First-principles data

With HSE06, we obtain for GaAl2N3 (space group Imm2) (+1.5% uniaxial strain along [001]) a computed energy gap of 4.46 eV. When GaAl2N3 (alloy, P63mc) is measured, the band gap is 4.87 eV (film, optical transmittance and reflectance).
With PBEsol, we obtain for Cu2Al (space group Fm-3m) (lattice parameters set to Au2Al values) a computed energy gap of 0.00 eV.
With B1WC, we obtain for N (space group Cmcm) a computed energy gap of 9.18 eV. Measurements on N2 (Pa-3) find an optical gap of 8.5 eV (film, 6 K, VUV absorption).
Calculations on InGa3P2Sb2 (space group P3m1) ((0001)-plane biaxial strain: +3%, cell clamped out of plane) with HSE06 yield a computed energy gap of 0.00 eV.
Calculations on IrPdCuAl (space group F-43m) with GAM yield a computed energy gap of 0.00 eV.
Calculations on NaLi2KI4 (space group I-42m) with DD-RSH-CAM yield a computed energy gap of 6.51 eV.
With evGW0@r2SCAN, we obtain for Ag2HgGeTe2S2 (space group C2) a computed energy gap of 0.70 eV.
With r2SCAN+rVV10, we obtain for Ge2SSe2Te (space group P3m1) a computed energy gap of 0.00 eV.
Calculations on tantalum(V) oxide (Ta2O5) (space group Fdd2) (lattice parameters set to V2O5 values) with optB88-vdW yield a computed energy gap of 2.59 eV. As measured, unstrained Ta2O5 (phase not stated) has a band gap of 3.9 eV.
With HSE06, we obtain for BaCaCO3F2 (space group P63/mmc) a computed energy gap of 6.92 eV.
With rev-vdW-DF2, we obtain for SnGeBi2Te5 (space group R3m) (+0.8% [1-100] uniaxial strain) a computed energy gap of 0.25 eV.
Calculations on wurtzite boron phosphide (space group P63mc) with HSE06 yield a computed energy gap of 1.70 eV. When BP (sphalerite) is measured, the band gap is 2.1 eV (298 K, approximate).